First-principles data

| Compound | Symmetry | System | measured | Functional | Remark | Electron affinity [eV] |
|---|---|---|---|---|---|---|
| (100) BaAl2Te4 surface | I422 | thickness t = 16.9 Å | - | PBE+D4 | - | 3.67 |
| Ga2AsSb | P3m1 | (11-20) surface, 4.2 Å film | - | HSE06 hybrid DFT | - | 3.50 |
| (010) ordered Ga0.5Al0.5As surface | Cm | thickness t = 8.0 Å | - | HSE06@PBE | - | 3.86 |
| demicheleite-(I) (BiSI) | - | (010) slab, thickness t = 4.2 Å | BiSI (Pnma): electron affinity = 4.3 eV (film, nanostructure, UPS ionisation energy minus optical gap) | LAK | - | 3.93 |
| MoSeTe | P6_3mc | freestanding sheet, 3-layer stack | - | HSE06@PBE | doubtful: the step to a band edge, which was taken from another method's bands, may not hold here | 4.93 |
| BeGeAs2 | R3m | (11-20) surface, 7.7 Å film | - | DFT (PBE) | - | 4.68 |
| BiSbTe3 | P2/m | freestanding sheet, 1-layer | - | r2SCAN+D4 | - | 4.26 |
| lonsdaleite (C) | P63/mmc | (0001) surface, 8.3 Å film, hydrogen-capped | - | HSE06@PBE | - | 0.68 |
| HfSSe | Cm | freestanding sheet, 2-layer stack | - | DFT (PBE) | doubtful | 5.21 |
| (100) monoclinic Ga2O3 surface | - | thickness t = 18.2 Å | electron affinity = 4 eV (single crystal, (100) face, photoemission spectroscopy) | PBE0@PBE | - | 4.38 |
| (10-10) Zn6As3BrCl2 surface | P31m | thickness t = 6.2 Å | - | DFT (PBEsol) | - | 3.95 |
| Ga3AlAs4 | P3m1 | (11-20) surface, 6.1 Å film | - | DFT (PBE) | - | 4.44 |
| ordered W0.5Mo0.5Te2 | Cm | freestanding sheet, 1-layer | - | revPBE | - | 3.49 |
| 3R-MoS2 | - | freestanding sheet, 2-layer stack | MoS2 (P63/mmc): electron affinity = 4 eV | PBE+D3(BJ) | doubtful | 4.17 |
| (0001) β-Sn3N4 surface | - | thickness t = 6.9 Å | - | BLYP | - | 5.34 |
| (110) rutile-type SiO2 surface | - | thickness t = 8.8 Å | SiO2 (phase not stated): electron affinity = 0.9 eV | HSE06@PBE | - | 3.44 |